Simulation summary

Crystal & Space group & System & Functional & Volume per atom [Å3/atom] & experimental value \\
\hline
ordered CdSn$_{0.5}$Ge$_{0.5}$As$_{2}$ & C2 & - & PBEsol & 26.5 & - \\
RbIF$_{2}$ & R$\bar{3}$m & - & SevenNet-0 (machine-learned potential) & 25.6 & - \\
ordered Ba$_{0.75}$Sr$_{0.25}$Te & Pm$\bar{3}$m & -1% strain applied along the [110] axis & MACE-MPA-0 (machine-learned potential) & 42.8 & - \\
Sc$_{2}$TiBiO$_{6}$ & R3 & ε$_{biax}$ = +0.8% in the (11$\bar{2}$0) plane & PBEsol & 12.4 & - \\
delta′-niobium nitride & - & +2.4% strain applied along the [0001] axis & r2SCAN & 10.8 & unstrained NbN (P63/mmc): volume = 10.55 Å³/atom (diffraction) \\
RbSrLaTeO$_{6}$ & F$\bar{4}$3m & - & PET-OMat-S (machine-learned potential) & 16.0 & - \\
B-vanadium pentoxide & - & - & LDA & 9.7 & V2O5 (Pmmn): volume = 12.80 Å³/atom (292 K, diffraction) \\
cubic strontium titanate & Pm$\bar{3}$m & +1.6% strain applied along the [111] axis & PBE & 12.4 & unstrained SrTiO3 (Pm-3m): volume = 11.85 Å³/atom (diffraction) \\
ordered Na$_{0.5}$Li$_{0.5}$NbO$_{3}$ & R3 & -1.6% strain applied along the [0001] axis & r2SCAN & 11.3 & - \\
platinum hydride (PtH) & Fm$\bar{3}$m & - & PBE & 9.2 & - \\
LaGa$_{2}$ & P6/mmm & - & PW91 & 24.3 & volume = 23.72 Å³/atom (293 K, diffraction) \\
CrZr$_{2}$CN$_{2}$ & P3m1 & under an applied pressure of 6 GPa & PBE & 11.0 & - \\
YSc$_{2}$InN$_{4}$ & R3m & ε$_{biax}$ = -1.2% in the (0001) plane & MACE-MPA-0+D3(BJ) (machine-learned potential) & 12.2 & - \\
GeS & P63mc & - & PET-MAD-S 1.6 (machine-learned potential) & 24.7 & GeS (Pnma): volume = 20.48 Å³/atom (diffraction) \\
RuPt$_{2}$NiSi$_{4}$ & Pm & - & PBEsol & 13.8 & - \\
W$_{3}$Ti & R$\bar{3}$m & - & EAM (force field) & 16.3 & - \\
Au$_{6}$CSi$_{2}$ & P$\bar{6}$2m & under an applied pressure of 16 GPa & PET-OMat-S (machine-learned potential) & 14.8 & - \\
BaAl$_{2}$ZrO$_{6}$ & P4/mmm & under an applied pressure of 10 GPa & PBEsol & 10.0 & - \\
MnFeAs$_{2}$O$_{6}$ & Cm & - & PBE & 13.4 & - \\
LuAg$_{2}$RuO$_{4}$ & C2/m & - & SevenNet-0 (machine-learned potential) & 14.5 & - \\
copper aluminum oxide (CuAlO$_{2}$) & P3m1 & - & PBE & 11.4 & CuAlO2 (R-3m): volume = 10.04 Å³/atom (diffraction) \\
rhombohedral bismuth & - & - & PBE & 36.6 & volume = 35.38 Å³/atom (diffraction) \\
InAlO$_{3}$ & R3c & ε$_{biax}$ = +1% in the (11$\bar{2}$0) plane & PBEsol & 10.4 & - \\
MnSiSb$_{2}$ & P3m1 & - & LDA & 25.3 & - \\
HgAsNI$_{2}$ & Amm2 & under an applied pressure of 6 GPa & rev-vdW-DF2 & 25.2 & - \\
Li$_{3}$Zn & Fm$\bar{3}$m & - & PBEsol & 15.9 & - \\
Mg$_{2}$SnHfO$_{6}$ & R3 & - & MACE-MPA-0 (machine-learned potential) & 11.8 & - \\
ZrTeO$_{4}$F$_{2}$ & Pmmm & - & PBE & 16.5 & - \\
GaBGeO & P3m1 & under an applied pressure of 10 GPa & PBEsol & 12.6 & - \\
LaPbAlNbO$_{6}$ & F$\bar{4}$3m & under an applied pressure of 20 GPa & PBE & 11.2 & - \\
AgCuSn & I4mm & - & PBEsol & 17.2 & - \\
aluminum phosphide (AlP) & R$\bar{3}$m & - & PBEsol & 15.0 & - \\